In the lab, unstrained Fe0.75Pt0.25 (Pm-3m) shows a saturation moment per atom of 2.15 μB. We ran LDA (VWN) on Fe3Pt (P2/m) (on the lattice of Fe3Ni) and found that its magnetic moment per atom is 1.79 μ_B/atom.

We ran GGA-PBEsol on Pd6Pt2Fe (C2/m) and found that its magnetic moment per atom is 0.55 μ_B/atom.

When CrBi2CoO6 (P-1) is calculated with r²SCAN, the magnetic moment per atom is 0.40 μ_B/atom.

When AlPt2Mn (Cmmm) (+2% biaxial strain in the (010) plane) is calculated with GGA-PBEsol (remark: not the ground state), the magnetic moment per atom is 1.05 μ_B/atom.

We ran HSE on MoSn2S4Se2 (C2/m) (+2% biaxial strain in the (001) plane) and found that its magnetic moment per atom is 0.22 μ_B/atom.

We ran MS0 on TaCrIr6 (P4/mmm) and found that its magnetic moment per atom is 0.20 μ_B/atom.

When Co5Ti (F-43m) (+0.75% biaxial strain in the (001) plane) is calculated with LDA, the magnetic moment per atom is 0.96 μ_B/atom.

When Co8RhIr (P3m1) is calculated with GGA-PBEsol, the magnetic moment per atom is 1.36 μ_B/atom.